Simulation summary

DFT (PBEsol) gives CSi2 (space group Imma) a formation energy from the elements of 0.37 eV/atom. rVV10 gives SnPbGe2Se4 (space group Pm, No. 6) a ρ_calc of 6.009 g/cm3, an average nearest-neighbor distance of 2.669 angstrom, a lattice constant a of 4.531 angstrom, a b of 4.124 angstrom, a unit-cell parameter c of 11.64 angstrom and an angle β between the conventional lattice vectors a and c of 90.15 degrees. DFT (PBE) predicts that the (11-20) GeS surface (space group R3m, No. 160) (5.6 Å thick film) has an ionization energy of 5.03 eV. Experiment gives GeS (orthorhombic (GeS-type, Pnma)) an ionisation energy of 5.7 eV (photoemission). MACE-MPA-0 (machine-learned potential) gives Ag_{Cd} in CdZn7S8 (space group P3m1, No. 156) (1 of 4 replaced) a substitutional energy of 1.36 eV. DFT (PBE) predicts that CaAl2Ge2 (space group P-3m1, No. 164) has a density of states N(E) averaged over approximately E_F ± 0.2 eV of 0.114 states/eV per atom. optB88-vdW gives the (100) Ni2GeSi surface (space group Pmn21, No. 31) (8.5 Å thick film) a work function of 4.64 eV. PBEsol+D3 gives the (010) surface of sinoite (Si2N2O) (5.5 Å thick film) a surface energy γ of 2.49 J/m^2. DFT (PBE) predicts that Zr_{Ti} in Hf3TiN4 (space group Pm-3m, No. 221) (1 of 4 replaced) has a density of states N(E) averaged over approximately E_F ± 0.4 eV of 0.355 states/eV per atom. DFT (LDA) gives the (010) TaW3Si8 surface (space group Cmmm, No. 65) (3.9 Å thick film) a density of states N(E) averaged over approximately E_F ± 0.2 eV of 0.975 states/eV per atom. optB88-vdW predicts that Te_{Sn}[0] in a sheet of SnSb2Te4 (supercell size: 28 atoms) has a work function of 4.63 eV. DFT (PBE) predicts that Si substituting for As in zinc-blende AlAs (space group F-43m) (1 in 27) (remark: doubtful) has a net spin magnetization integrated over the cell of 0.231 Bohr magnetons and a largest local spin magnetic moment μ_spin of 0.024 Bohr magnetons. DFT (PBE) gives TaMo3Ge4Si4 (space group I4mm) a formation energy from the elements of -0.27 eV/atom. WC gives the (100) MgSiO3 surface (space group C2/m, No. 12) (5.2 Å thick film) an ionization energy of 6.39 eV. DFT (PBEsol) predicts that BaCd2P2 (space group C2/m, No. 12) has a mean atomic volume of 24.7 Å^3/atom. DFT (PBEsol) predicts that the (010) InGa4P3As2 surface (space group Cm, No. 8) (5.9 Å thick film) (remark: doubtful) has a calculated E_g^dir of 0.626 eV. DFT (r2SCAN) gives Bi substituting for Nb (next to 2 S and 4 Se) in NbSSe (space group Pm) (12.5% Bi) a density of states N(E) averaged over approximately E_F ± 0.4 eV of 0.423 states/eV per atom. PBE+D3(BJ) predicts that V2S3Se (space group P3m1) has a lattice constant a of 3.180 angstrom and a unit-cell parameter c of 11.78 angstrom. MS2 predicts that a (10-10) surface slab of Al (t ≈ 7 Å, outermost Al atoms replaced with Ag) (remark: doubtful) has a density of states N(E) averaged over approximately E_F ± 0.2 eV of 0.408 states/eV per atom. DFT (PBEsol) predicts that Al_{Si} in WSiC2 (space group P63mc, No. 186) (1 of 8 replaced) has a density of states N(E) averaged over approximately E_F ± 0.4 eV of 0.366 states/eV per atom. DFT (r2SCAN) predicts that V_{Ta}[0] in TaAsP (space group C2/m, No. 12) (supercell size: 36 atoms) has an average outward displacement of the defect's nearest neighbors of 0.038 angstrom and a largest host-atom relaxation distance of 0.203 angstrom. DFT (PBE) gives TiNbSi4 (space group Amm2, No. 38) a density of states N(E) averaged over approximately E_F ± 0.4 eV of 0.401 states/eV per atom. DFT (PBEsol) predicts that Zr_{Ta} in TaNbW2 (space group P2/m, No. 10) (dopant: Zr, 25%) has a lattice constant a of 2.798 angstrom, a b of 4.540 angstrom, a unit-cell parameter c of 5.316 angstrom, a doped-site bond distance d_avg, averaged over the 8 nearest neighbours of 2.810 angstrom and a relative change in mean atomic volume of 1.001 %. DFT (PBEsol) predicts that the (010) BaPbSn2S4 surface (space group C2/m, No. 12) (10.5 Å thick film) has an average nearest-neighbor distance of 2.692 angstrom, a film thickness (nucleus to nucleus) of 8.834 angstrom and a minimum nearest-neighbour distance of 2.531 angstrom. DFT (PBE) predicts that In2AlGaO6 (space group R3, No. 146) has a hole conductivity effective mass (directional harmonic mean) of 1.716 m0. DFT (PBE) predicts that V_{Zn}[0] in ZnSiO3 (space group R32, No. 155) (40-atom supercell, elemental reference states) (remark: doubtful: it includes the strain energy of another functional's geometry) has an E_form of 4.12 eV. r2SCAN+D3(BJ) gives a sheet of PbHgTe2 (space group R3m) (1 layer) a formation energy from the elements of -0.08 eV/atom. DFT (PBEsol) predicts that C_{i}[0] in Zr2InC MAX phase (supercell size: 32 atoms) has a density of states N(E) averaged over approximately E_F ± 0.4 eV of 0.403 states/eV per atom. DFT (PBE) gives La_{Al}[0] in MgLaAuAl (space group F-43m, No. 216) (32-atom supercell, elemental reference states) an E_form of 1.09 eV. DFT (r2SCAN) gives Pb9Cd3SeS5Te6 (space group Cm, No. 8) a ρ_calc of 7.608 g/cm3, an average nearest-neighbor distance of 3.013 angstrom, a lattice constant a of 7.554 angstrom, a b of 13.09 angstrom, a unit-cell parameter c of 14.38 angstrom and an angle β between the conventional lattice vectors a and c of 100.1 degrees. DFT (r2SCAN) gives a neutral O vacancy (site 8 of 8) in CdZn3O4 (space group Cm) (32-atom cell, from the pure elements) (remark: doubtful: it includes the strain energy of another functional's geometry) an E_form of 3.77 eV. r2SCAN+rVV10 gives TaNbAsP (space group Imm2, No. 44) a density of states N(E) averaged over approximately E_F ± 0.2 eV of 0.131 states/eV per atom. DFT (r2SCAN) predicts that K2AgBi (space group Cmcm) (remark: doubtful: it includes the strain energy of another functional's geometry) has a formation energy from the elements of -0.42 eV/atom.